Simulation summary

TiSe2 (P42/mnm) was studied in PBEsol, where its lowest optical-branch frequency at the BZ center (negative for an imaginary mode) equals 28.99 1/cm.

InScGe2O7 (#5) (constrained to the YScGe2O7 lattice) was studied in PBEsol, where its lowest optical-branch frequency at the BZ center (negative for an imaginary mode) equals 61.36 1/cm, its one-third of the trace of the high-frequency dielectric tensor equals 4.001 and its static refractive index n(0) averaged over directions equals 2.000.

BaCaV2Ni2Sb4 (#21) was studied in PBEsol, where its net magnetic moment μ equals 0.24 μB/atom.

Within HSE06, BaCa2O3 (#71) is found to have an atomic volume of 16.3 Å^3/atom.

Within r2SCAN+D3(BJ), Cu2SnCl6 (#146) (under biaxial strain of +3% in the (0001) plane) (remark: without LO-TO splitting) is found to have a highest phonon wavenumber at q = 0 (without LO–TO splitting) of 281 1/cm.

Zr2Sn2PtS10 (#164) (P = 0.5 GPa) was studied in PET-OMat-S+D3(BJ) (machine-learned potential), where its atomic volume equals 20.9 Å^3/atom.

Pt2AuCu3 (#123) was studied in HSE06, where its atomic volume equals 13.9 Å^3/atom.

AcCuTeO6 (#149) was studied in r²SCAN (remark: without LO-TO splitting), where its highest phonon wavenumber at q = 0 (without LO–TO splitting) equals 709 1/cm.

When unstrained ZnAl2Se4 (I-4) is measured, the volume is 23.58 Å³/atom (diffraction). Within PET-MAD-S 1.6+D3(BJ) (machine-learned potential), zinc aluminum selenide (ZnAl2Se4) (#121) (under biaxial strain of -2% in the (110) plane) is found to have an atomic volume of 22.8 Å^3/atom.

Within PBEsol, titanium monophosphide (TiP) (#160) is found to have an atomic volume of 15.0 Å^3/atom.

magnesium fluorosilicate (MgSiF6) (#148) was studied in AM05 (remark: without LO-TO splitting), where its highest phonon wavenumber at q = 0 (without LO–TO splitting) equals 736 1/cm.

Within LDA, Ta4C2Se2TeS (Cm) (remark: doubtful: it includes the strain energy of another functional's geometry) is found to have a Ta2CSeTe–Ta2CSeS mixing energy (P3m1 endmembers as reference) of -0.469 meV per atom.